Computed values

YZrInGa [P4mm], on the lattice of ScZrInGa | OFR2 (remark: doubtful) | average electron speed at the Fermi level: 3.117 10⁵ m/s
delafossite silver gallium oxide [R$\bar{3}$m] | PET-OMat-S (machine-learned potential) | mean atomic volume: 13 Å3/atom [measured: AgGaO2 (Pna21): volume 13.59 Å³/atom (293 K, diffraction)]
ScSbS$_2$ [P1] | DFT-r2SCAN | ε(0): 16
Sc4Ga3Si5 [Cm] | DFT-r2SCAN | mean atomic volume: 17 Å3/atom
ZrNi$_4$Au [F$\bar{4}$3m] | DFT-r2SCAN | E$_f$: -0.4 eV atom⁻¹
ZrCuAl$_2$ [P4/mmm] | DFT-PBEsol | direction-averaged ρλ: 14.20 10⁻¹⁶ Ω m² | ρλ figure of merit for basal-plane transport: 16.92 10⁻¹⁶ Ω m² | c-axis resistivity–mean free path product: 10.73 10⁻¹⁶ Ω m² | Poisson's ratio (Hill): 0.235 | v$_L$ (polycrystal): 6.404 km s⁻¹ | speed of sound (shear waves, polycrystal): 3.770 km s⁻¹
Nb3RuN4 [P-3m1] | DFT-PBEsol | incompressibility: 334 GPa
BaMn$_2$Sn$_2$ [I4/mmm], +2.25% [100]/[001] shear strain | DFT-r2SCAN (remark: without LO-TO splitting) | ω$_{max}$(Γ): 189 1/cm
Sr$_3$AlO [Pm$\bar{3}$m] | PBEsol+D3(BJ) | mean atomic volume: 26 Å3/atom
Ca2Ag8ZnHg [P-6m2], on the lattice of Sr2Ag8ZnHg | DFT-HSE06 | density of states N(E) averaged over approximately E$_F$ ± 0.4 eV: 0.327 states/eV per atom
MgPbSn2Te4 [P2/m], +4.5% biaxial strain in the (001) plane | DFT-r2SCAN | lowest zone-center optical phonon frequency (negative if imaginary): -58.58 1/cm
HgPb$_3$S$_2$Se$_2$ [Pmm2] | BEEF-vdW | E$_f$: -0.4 eV atom⁻¹